Calculated properties

InGa₃P₄ (R3m) (+3% (0001) biaxial strain) was studied in PET-OMAD-S (machine-learned potential), where its energy relative to the unstrained structure equals 17.91 meV/atom and its mean in-plane stress σ∥ (positive = tensile) equals 4.308 GPa.

Mo₃Ni₂Si₁₀ (I4/mmm) was studied in PBE, where its volumetric mass density equals 5.180 g cm⁻³, its ⟨dNN⟩ equals 2.413 Å, its unit cell dimension a equals 3.559 Å, its unit-cell edge length c equals 34.73 Å and its avg. NN distance at the Mo site (8 neighbors) equals 2.588 Å.

Within PBE, Co₆GeSi₅ (Pmm2) (-1.5% uniaxial strain parallel to [001]) is found to have a D(E) averaged from about 0.4 eV below to about 0.4 eV above EF of 0.627 states/eV per atom, a DOS spin polarization near EF of -7.43 % and a largest single-site spin moment (m_max) of 0.486 μ_B.

Within r2SCAN, tetragonal CaTiO₃ (-3% uniaxial strain parallel to [110]) (remark: doubtful) is found to have an electron effective mass of 0.91 m_e.

Within HSE06@PBE, an ultrathin sheet of W₂S₃Se (+1.5% uniaxial strain along the shortest lattice vector) is found to have a theoretical bandgap energy of 2.4 eV.

tetragonal BaTiO₃ (P4mm) ((100)-plane biaxial strain: +2.4%, cell clamped out of plane) was studied in rigid-ion Morse (force field) (remark: doubtful), where its energy relative to the unstrained structure equals 15.19 meV/atom and its mean in-plane stress σ∥ (positive = tensile) equals 7.407 GPa.

SnSe₂O₆ (Pa3̄) (+1.5% uniaxial strain parallel to [001]) was studied in PBEsol, where its atomic volume equals 16 Å3/atom.

Within GW (G₀W₀@PBE), wurtzite MgO (P63mc) is found to have a theoretical bandgap energy of 5.8 eV. Measurements on MgO (phase not stated) find a band gap of 7.8 eV (bulk value, approximate).

Within PBE, 2H-GeC is found to have an atomic volume of 12 Å3/atom.

AuCuSbBi (P3m1) was studied in WC, where its atomic volume equals 22 Å3/atom.

YSc₂In₃N₆ (C2/m) was studied in PBEsol, where its unit cell dimension a equals 14.33 Å, its b-axis length equals 3.295 Å, its unit-cell edge length c equals 6.459 Å, its volumetric mass density equals 6.812 g cm⁻³, its ⟨dNN⟩ equals 2.265 Å and its interaxial angle β in the conventional cell equals 103.8 °.

Within revPBE, Au₄CuAgSn₆ (P3m1) (+1.5% strain along [0001], no Poisson relaxation) is found to have a D(E) averaged from about 0.4 eV below to about 0.4 eV above EF of 0.341 states/eV per atom.

SnSi₃ (P4̄m2) was studied in LDA (remark: doubtful: the gap is so narrow that the bands may be crossed or inverted), where its theoretical bandgap energy equals 0.1 eV.

Within HSE06@PBE, Ga₂TeSe (P6̄m2) is found to have a theoretical bandgap energy of 0.7 eV. In the lab, GaTe0.5Se0.5 (alloy, monoclinic, C2/m) shows a band gap of 1.8 eV (nanostructure, photoluminescence).

Within PBEsol, MoMg (Pm-3m) (on the lattice of TiMg) is found to have a D(E) averaged from about 0.2 eV below to about 0.2 eV above EF of 1.642 states/eV per atom, a mean magnitude of the group velocity on the Fermi surface of 3.582 10⁵ m/s, a DOS spin polarization near EF of 24.59 %, a second-order elastic constant C11 of -31.20 GPa, a second-order elastic constant C12 of 119.2 GPa and a second-order elastic constant C44 of 67.96 GPa.

Within PBE, V3MoO6 (R3) (remark: doubtful) is found to have a theoretical bandgap energy of 0.0 eV.

Within PBE+D3, GeSSe (P3m1) is found to have an atomic volume of 22 Å3/atom.

Within r2SCAN, AlSb (F4̄3m) is found to have an atomic volume of 29 Å3/atom. When it is measured, the volume is 28.86 Å³/atom (diffraction).

CdZnSeTe (Pmm2) (-2.4% (100) biaxial strain) was studied in PBEsol, where its lowest Γ-point phonon frequency excluding acoustic modes (imaginary reported as negative) equals 41.39 cm⁻¹.

TiO2-II (Pbcn) (-0.75% biaxial strain in the (100) plane) was studied in PBE, where its unit cell dimension a equals 4.618 Å, its b-axis length equals 5.534 Å, its unit-cell edge length c equals 4.894 Å, its volumetric mass density equals 4.242 g cm⁻³, its ⟨dNN⟩ equals 1.879 Å and its shortest O nearest-neighbour distance equals 1.879 Å. Experiment gives TiO2 (Pbcn) a = 4.531, b = 5.501, c = 4.906 Å (powder, on the paper's own axes). Experiment gives unstrained TiO2 (srilankite, Pbcn) a density of 4.39 g/cm³.

Within PBEsol, NaLiCu₂Se₂ (P4mm) (-3% uniaxial strain parallel to [001]) is found to have a unit cell dimension a of 3.945 Å, a unit-cell edge length c of 6.576 Å, a volumetric mass density of 5.112 g cm⁻³, a ⟨dNN⟩ of 2.597 Å, a shortest Li nearest-neighbour distance of 2.827 Å and a longest Li–X distance (X = first-shell neighbor) of 2.991 Å.

Within PBE, TiMoNb₃Ru₅ (Pm) is found to have an avg. NN distance at the Mo site (14 neighbors) of 2.877 Å.

Within r2SCAN, CsRbVO₃ (Cmce) is found to have a magnetic moment of 0.0 μB/atom.

TaNb₂P₃ (Cm) (ordered Cm structure with 25% unlike-atom pairs) was studied in PET-OMat-S (machine-learned potential), where its atomic volume equals 16 Å3/atom.